Q: What does SevenNet-0 (machine-learned potential) give for AsNi₃Si₅ (P3m1) (remark: without LO-TO splitting)?
A: The highest Γ-point phonon frequency is 381 cm-1.

Q: What does MACE-MPA-0 (machine-learned potential) give for CaO₆ScSrTc (F4̄3m) (remark: without LO-TO splitting)?
A: The highest Γ-point phonon frequency is 804 cm-1.

Task: estimate the revPBE result for anatase TiO2 (I41/amd) (-1% uniaxial strain along [001]) (remark: without LO-TO splitting).
Answer: highest Γ-point phonon frequency 592 cm-1
In experiments on unstrained TiO2 (anatase, I41/amd), the highest zone-centre phonon is 639 cm⁻¹ (powder, Raman).

Task: estimate the PET-MAD-S 1.6+D3(BJ) (machine-learned potential) result for ordered BiSbSe₁.₅Te₁.₅ (Cm) (at 3 GPa) (remark: without LO-TO splitting).
Answer: highest Γ-point phonon frequency 198 cm-1

Q: What does RPBE give for fluorite-type Al₂Pt (+2% biaxial strain in the (001) plane, other dimensions held) (remark: without LO-TO splitting)?
A: The highest Γ-point phonon frequency is 271 cm-1.

Task: estimate the MACE-MPA-0 (machine-learned potential) result for ordered Mg₀.₂Cd₀.₈O (R3m) (remark: without LO-TO splitting).
Answer: highest Γ-point phonon frequency 535 cm-1

Q: What does EAM (force field) give for NiPd (P3̄m1) (remark: without LO-TO splitting)?
A: The highest Γ-point phonon frequency is 267 cm-1.

Q: What does PET-MAD-S 1.6 (machine-learned potential) give for a 2D form of AsClTa (+1.6% uniaxial strain along a shortest lattice vector) (remark: without LO-TO splitting)?
A: The highest Γ-point phonon frequency is 297 cm-1.

Q: What does MACE-MPA-0 (machine-learned potential) give for ordered Sn₀.₂₅Si₀.₇₅O₂ (Fmm2) (remark: without LO-TO splitting)?
A: The highest Γ-point phonon frequency is 1154 cm-1.

Task: estimate the PET-OMat-S (machine-learned potential) result for AlN₈Sc₄Y₃ (Pm) (remark: without LO-TO splitting).
Answer: highest Γ-point phonon frequency 651 cm-1

Task: estimate the PET-MAD-S 1.6 (machine-learned potential) result for ordered Mg₀.₂₅Cd₀.₅Hg₀.₂₅Se (Amm2) (remark: without LO-TO splitting).
Answer: highest Γ-point phonon frequency 280 cm-1

Q: What does DFT (PBE) give for ordered Cd₀.₅Hg₀.₅S₀.₅Se₀.₅ (R3m) (remark: without LO-TO splitting)?
A: The highest Γ-point phonon frequency is 241 cm-1.